Calculations on the (112) surface plane of ScNbN (space group P4/nmm, No. 129) with r²SCAN yield an electron work function of 3.03 eV.
Calculations on CoGaS3 (space group P321, No. 150) with r2SCAN+rVV10 yield an average volume per atom of 18.4 Å³ per atom.
Calculations on Ac11Cr4ThN20 (space group P4, No. 75) with r²SCAN yield a net spin moment of 0.00 Bohr magnetons per atom.
With r²SCAN, we obtain for ZrNi4Cu (space group F-43m, No. 216) a shear modulus of 90 GPa and a modulus of elasticity of 234 GPa.
With G0W0 from r2SCAN (with r2SCAN's spin-orbit coupling added), we obtain for ZnAlSbTe (space group Pmn21, No. 31) a calculated direct QP gap (G₀W₀+SOC) of 2.15 eV and a calculated difference between the direct and fundamental band gaps (G0W0+SOC) of 0.00 eV.
With r²SCAN, we obtain for cubic InN an average volume per atom of 15.6 Å³ per atom. In experiments on InN (P63mc), the volume is 15.39 Å³/atom (diffraction).
Calculations on TaNbC2 (space group I41/amd) with r²SCAN yield a shear modulus of 222 GPa and a modulus of elasticity of 543 GPa.
Calculations on claudetite As2O3 with r²SCAN yield a calculated bandgap of 3.91 eV. In experiments on As2O3 (P21/c), the band gap is 4.0 eV (monoclinic).
Calculations on the (001) surface plane of Nb4N5 (space group I4/m, No. 87) with r²SCAN (remark: on (001), N next to Nb, H to N and Nb) yield a dissociation barrier of adsorbed NH3 (r2SCAN) of 0.68 eV and a r2SCAN transition-state energy for NH3 dissociation of -0.27 eV.
Calculations on LaAs (space group Pm-3m, No. 221) with r2SCAN+rVV10 yield an average volume per atom of 25.9 Å³ per atom. Measurements on LaAs (Fm-3m) find a volume of 29.09 Å³/atom (diffraction).
Calculations on Zr8Rh4B19 (space group P-3m1, No. 164) with r²SCAN yield a net spin moment of 0.00 Bohr magnetons per atom.
Calculations on KSm3Cu8Si8 (space group P4/mmm) with r²SCAN (remark: 4f moments left out) yield a net spin moment of 0.00 Bohr magnetons per atom.
Calculations on AlCrV2O6 (space group R3) with HSE06 yield an average volume per atom of 9.6 Å³ per atom.
Calculations on GaAlB2O6 (space group C2/c) with r²SCAN yield a net spin moment of 0.00 Bohr magnetons per atom.
With PBEsol, we obtain for Sc2Ti11Mo8Pt3B24 (space group Pmmm, No. 47) an average volume per atom of 10.3 Å³ per atom.
With r²SCAN, we obtain for Ti5HgB8 (space group P-6m2, No. 187) a shear modulus of 148 GPa and a modulus of elasticity of 360 GPa.
With r²SCAN, we obtain for Zr4C3 (space group C2/m, No. 12) an incompressibility of 181 GPa.
Calculations on the (10-10) surface of NaPt2Cu3 (space group P6/mmm) with r²SCAN yield a non-dissociative H2O adsorption energy with the r2SCAN functional of -0.51 eV.
Calculations on SrPb2In2O8 (space group P21/m, No. 11) with r²SCAN yield a ⟨γ⟩_Wulff of 0.87 J/m², a Wulff area ratio A_{hkl}/A_total for the dominant form of 27 %, a flatness of the Wulff construction of 1.44, an equilibrium crystal shape (ECS) elongation of 1.12, a sphericity of the Wulff shape of 0.90 and a formation energy of a 5 nm nanoparticle of -1.504 eV atom⁻¹.
Calculations on Ni17Ga6O26 (space group P1, No. 1) (ion: Cu, by: interstitial, directions: 1) with a learned potential (on structures that it relaxed and DFT didn't) yield a MLIP migration barrier of interstitial Cu along the lowest-energy path of 3.21 eV.
With r2SCAN+rVV10, we obtain for Be18Hf18TiTe18 (space group Pmm2, No. 25) a shear modulus of 30 GPa and a modulus of elasticity of 76 GPa.
With r²SCAN, we obtain for Sc3Mg2B4 (space group P-3m1, No. 164) a shear modulus of 76 GPa and a modulus of elasticity of 182 GPa.
With r²SCAN, we obtain for Y3Ni2RhSb3 (space group P3m1, No. 156) an average volume per atom of 21.8 Å³ per atom.
Calculations on the (113) surface plane of Mg3B2N4 (space group Ccce, No. 68) with r²SCAN yield a surface formation energy of 0.71 J/m².
Calculations on Mn3Co (space group P4/mmm) with r²SCAN yield an incompressibility of 105 GPa.
With HSE06, we obtain for orthorhombic Sm2TiO5 (remark: 4f levels left out) a calculated bandgap of 5.26 eV. As measured, Sm2TiO5 (Pnma) has an optical gap of 4.7 eV (film, 298 K, oxidised Sm/TiO2 bilayer on quartz, Tauc plot).
Calculations on YSn2Ge (space group Cmcm, No. 63) with r²SCAN yield a net spin moment of 0.00 Bohr magnetons per atom.
Calculations on ZnAl2SiN4 (space group Pc, No. 7) with DD-r2SCANH with spin-orbit coupling yield a DD-r2SCANH minimum direct gap minus fundamental gap of 0.00 eV.
With r2SCAN+rVV10, we obtain for CsTmZrSe4 (space group P-1, No. 2) (remark: 4f moments left out) a net spin moment of 0.00 Bohr magnetons per atom.
Calculations on CrGe2 (space group I4/mcm, No. 140) with r²SCAN yield a largest local moment of 2.50 Bohr magnetons, a μ_0M_s of 0.00 T, a modulus of the electron spin polarization P(EF) of 0.00 % and an energetic preference for ferromagnetism over the lowest-lying alternative ordering of -163 meV per magnetic atom.
Calculations on Ag2GeS3 (space group P21/c, No. 14) with r2SCAN+rVV10 yield an E_form of -0.27 eV atom⁻¹. In the lab, Ag2GeS3 (Cmc21) shows a formation enthalpy of -198 kJ/mol, or -0.342 eV/atom (298 K, EMF).
Calculations on KCdAs (space group P4/nmm, No. 129) with r2SCAN+rVV10 yield a theoretical density of 4.66 g/cm3, a signed distance to the hull of all other phases (positive above) of -115 meV atom⁻¹ and a cohesive energy per atom of 2.33 eV atom⁻¹.